DFT results

r²SCAN run on Ca2MnGe2 (space group C2/m, no. 12) finished: mass density = 4.14 g/cm^3, decomposition energy (negative if stable) = 50 meV atom⁻¹, E_coh = 3.66 eV per atom, density of states at the Fermi energy = 0.24 per eV per atom
r²SCAN+U+rVV10 run on Ac2MgO4 (space group I4/mmm, no. 139) finished: average volume per atom = 15.9 A^3/atom
the Hubbard-I limit (on PBEsol, with multiplets scaled to measurement) run on NaYbSi2O6 (space group C2/c, no. 15) finished: Hubbard-I lanthanide valency = 3, energy to transfer an electron from the filled bands into the 4f shell = 4.5 eV
r²SCAN+rVV10 run on KNi2O4 (space group Pmmn) finished: mass density = 4.27 g/cm^3, E_coh = 4.48 eV per atom
r²SCAN+rVV10 run on BaZrN2 (space group P4/nmm) finished: mass density = 5.89 g/cm^3, decomposition energy (negative if stable) = -135 meV atom⁻¹, E_coh = 6.05 eV per atom
GGA-PBE run on Hf5GaTe2 (space group I4/mcm, no. 140) finished: mass density = 12.14 g/cm^3, decomposition energy (negative if stable) = 80 meV atom⁻¹, E_coh = 5.38 eV per atom, density of states at the Fermi energy = 0.72 per eV per atom
GGA-PBE run on CrTiN2 (space group R-3m, no. 166) finished: mass density = 5.79 g/cm^3, decomposition energy (negative if stable) = 42 meV atom⁻¹, E_coh = 6.06 eV per atom, density of states at the Fermi energy = 0.26 per eV per atom
the RPA on formation and cohesion (on PBEsol's orbitals) run on Li2AgSn2 (space group I41/amd, no. 141) finished: cohesive energy in the random-phase approximation = 2.69 eV per atom
GGA-PBE run on Dy2PdPt3In2 (space group R3m) finished: formation energy from the elements = -0.90 eV per atom
r²SCAN+rVV10 run on ClO2F (space group P-1) finished: average volume per atom = 14.9 A^3/atom
r²SCANh run on MgB2C2 (space group P-3m1) finished: average volume per atom = 9.0 A^3/atom
r²SCAN run on Zn2B2O5 (space group C2/c, no. 15) finished: average volume per atom = 11.3 A^3/atom
r²SCAN+U+rVV10 run on MnBr2·2H2O (space group C2/m) finished: mass density = 3.22 g/cm^3; vs observed: density = 3.102 g/cm³ (single crystal, 298 K, X-ray density, X-ray Weissenberg)
r²SCAN run on PmZnSbO (space group P4/nmm, no. 129) finished: mass density = 7.06 g/cm^3, decomposition energy (negative if stable) = -34 meV atom⁻¹
r²SCAN run on SrCdGe (space group Pnma, no. 62) finished: B0 = 49 GPa
DFT-LDA run on Th7Ni3As14 (space group Imm2, no. 44), compare: mixture finished: volume in the local-density approximation = 20.82 A^3/atom, E_f (LDA) = -1.014 eV per atom
GGA-PBE run on ErFe2B2 (space group I4/mmm), no spin finished: modulus of rigidity = 82 GPa, Young's modulus E = 200 GPa
HSE run on Ra2AcSbO6 (space group P21, no. 4) finished: theoretical min. direct gap = 4.84 eV, mass density = 8.50 g/cm^3, decomposition energy (negative if stable) = 84 meV atom⁻¹
HSE run on CaGa2S4 (space group I-4) finished: theoretical bandgap energy = 4.14 eV; vs observed: CaGa2S4 (orthorhombic, Fddd): band gap = 4.2 eV
r²SCAN+rVV10 run on Rb4SbBr (space group P4/mmm, no. 123) finished: formation energy from the elements = -0.95 eV per atom
HSE run on Ca2SiO4 (space group P63mc) finished: theoretical bandgap energy = 4.82 eV
r²SCAN+U run on La4Mn2PdPtO12 (space group P-1, no. 2) finished: magnetic moment = 0.00 μB per atom
r²SCAN+U run on CuNiF6 (space group R-3, no. 148) finished: mass density = 4.37 g/cm^3, decomposition energy (negative if stable) = 21 meV atom⁻¹
a fit to the RPA's screening (on r²SCAN's bands) run on RaBaSiSeS3 (space group Pnma, no. 62) finished: reciprocal screening length = 1.24 Å⁻¹